Simulation summary

## ordered GaP0.5Sb0.5 [R3m]
LDA results
formation energy: -0.18 eV/atom

## MoAlB MAB phase [Cmcm]
PBE results
remark: doubtful: it includes the strain energy of another functional's geometry
formation energy: -0.45 eV/atom
lab value: formation enthalpy -132 kJ/mol (layered orthorhombic MoAlB, ceramic, 298 K, thermal analysis and calorimetry with literature data for MoB and Al)

## SeTeW [R3m], two-dimensional crystal, thickness 1 layer
PBE+D3(BJ) results
formation energy: -0.16 eV/atom

## ordered MgScAl0.5Ga0.5O4 [Pm]
MACE-MPA-0 (machine-learned potential) results
formation energy: -3.04 eV/atom

## rock-salt InN [Fm-3m]
PBE results
remark: doubtful: it includes the strain energy of another functional's geometry
formation energy: 0.31 eV/atom
lab value: InN (P63mc): formation enthalpy -4.8 kcal/mol (298 K)

## Sn3Si2CGe4 [Imm2]
PBE+D3(BJ) results
remark: doubtful: it includes the strain energy of another functional's geometry
formation energy: 0.22 eV/atom

## GeSiW [Fmm2]
LDA results
remark: doubtful: it includes the strain energy of another functional's geometry
formation energy: -0.20 eV/atom

## BNO2 [Pmm2], two-dimensional crystal, thickness 1 layer
SevenNet-0+D3(BJ) (machine-learned potential) results
formation energy: -0.75 eV/atom